Simulation summary

According to LDA, Mo3W3CoIr in R3, rhombohedral has a DOS near E_F (about ±0.4 eV) of 1.150 states/eV per atom, a degree of spin polarisation around E_F of -5.65 % and a largest local magnetic moment (spin contribution) of 0.909 μ_B.

According to SevenNet-l3i5 (machine-learned potential), Ga3Al2P4As in Imm2 has a Debye temperature from elastic wave velocities of 393.1 K.

According to PBE, ordered Mg0.5Cd0.5 in P3m1, trigonal has a length of lattice vector a of 3.224 Å and a lattice constant c of 14.86 Å.

According to PBE+D3(BJ), neutral Ta on the W site (Ta_W) in TaWS2Se2 in P-6m2, hexagonal (24 atoms/cell) has an average nearest-neighbor outward relaxation at the defect site of 0.027 Å and a largest displacement of a host atom of 0.029 Å.

At the MS2 level, TiVSiGe in Pmm2, orthorhombic (remark: doubtful: it includes the strain energy of another functional's geometry) shows an E_f of -0.34 eV per atom.

At the MACE-MPA-0 (machine-learned potential) level, neutral Si on the Ge site (Si_Ge) (next to 3 Si and 1 Sn) in ordered Sn0.2Ge0.4Si0.4 in Cm, monoclinic (vs. pure elements, 30 atoms/cell) shows a formation energy of 0.04 eV.

At the LDA level, a (010)-oriented surface of CoCuGeSi in Pmn21, orthorhombic (5.6-Å-thick slab) shows a work function φ of 5.06 eV.

At the LDA level, a neutral vacancy on the S sublattice (V_S) (next to 1 Sn and 2 Zr) in Zr2TiSnS8 in C2/m, monoclinic (24 atoms/cell) shows a calculated largest E_g near the Fermi energy of 0.509 eV and a calculated energy gap between occupied and unoccupied states of 0.509 eV.

At the WC level, the (110) surface of InTe in C2/m (16.6 Å film) (remark: doubtful: the gap is so narrow that the bands may be crossed or inverted) shows a calculated bandgap of 0.10 eV. Experimentally, bulk InTe (tetragonal TlSe-type, I4/mcm) has a band gap of 0.4 eV (77 K, scanning tunnelling spectroscopy).

According to LDA, the (100) surface of Sr2MgWO6 in I4/m (5.6 Å film) has an electron affinity (EA) of 2.25 eV.

According to r²SCAN, Pt3Au in Pm-3m, cubic has a Debye temperature from elastic wave velocities of 218.5 K.

At the LDA level, t-barium tetrafluorostannate shows a calculated largest E_g near the Fermi energy of 3.375 eV and a calculated energy gap between occupied and unoccupied states of 3.375 eV.

According to PBE, a Pd dopant on a Cu site (Pd_Cu) in TiCuAl4 in I-4m2, tetragonal (1 out of 4) has a DOS near E_F (about ±0.4 eV) of 0.423 states/eV per atom.

According to PBE, Ni3Ir in Pm-3m, cubic has a DOS near E_F (about ±0.4 eV) of 1.810 states/eV per atom, a Voigt–Reuss–Hill shear modulus of 106.7 GPa, an E_Hill of 278.3 GPa, a mixing energy relative to Ir and Ni in the Fm-3m structure of 40.57 meV per atom, a Voigt-Reuss-Hill Poisson ratio ν_VRH of 0.305 and a longitudinal acoustic velocity (polycrystalline average) of 5.416 km s⁻¹.

According to PBE, Ge substituting for B in BAlSb2 in R3m (1 in 7) has a ΔE_sub of -0.97 eV.

At the HSE06 level, the (110) surface of zinc-blende SiGe in F-43m (7.9 Å film, hydrogen-capped) shows an ionization potential (IP) of 4.99 eV.

According to LDA, N substituting for O (site 1 of 3) in HfSi3O8 in C2/m (12.5% N) has a total spin magnetic moment of the cell of 1 μ_B and a largest local magnetic moment (spin contribution) of 0.566 μ_B.

According to PBE, ordered Ga0.5Al0.5 in Pm, monoclinic (remark: doubtful: it includes the strain energy of another functional's geometry) has an E_f of 0.04 eV per atom.

According to PBE, a (010)-oriented surface of Cd2ZnS2Se in Imm2, orthorhombic (6.1-Å-thick slab) has an electron affinity (EA) of 3.82 eV.

According to PBEsol, Hf3TiC4 in P-1 has a DOS near E_F (about ±0.4 eV) of 0.154 states/eV per atom.

According to r²SCAN, a Si dopant on a Ga site (Si_Ga) (site 1 of 2) in Ga2AlAs3 in P3m1, trigonal (1 out of 8) has a length of lattice vector a of 4.026 Å, a lattice constant c of 9.775 Å, a ⟨d⟩ from the doped site to its 4 NNs of 2.407 Å and a relative change in mean atomic volume of 0.310 %.

At the PBE level, a (100)-oriented surface of rammelsbergite (nickel diarsenide) (4.7-Å-thick slab) shows a work function φ of 4.63 eV.

At the LDA level, a (11-20)-oriented surface of MgZn2O3 in P3m1, trigonal (4.8-Å-thick slab) shows a calculated minimum direct band gap of 1.923 eV. When MgZn2O3 (alloy, P63mc) is measured, the band gap is 3.99 eV (film, optical transmission).

At the r²SCAN level, a (11-20)-oriented surface of ordered Zr0.5Ti0.5N in P-6m2, hexagonal (6.1-Å-thick slab) shows a work function φ of 3.58 eV.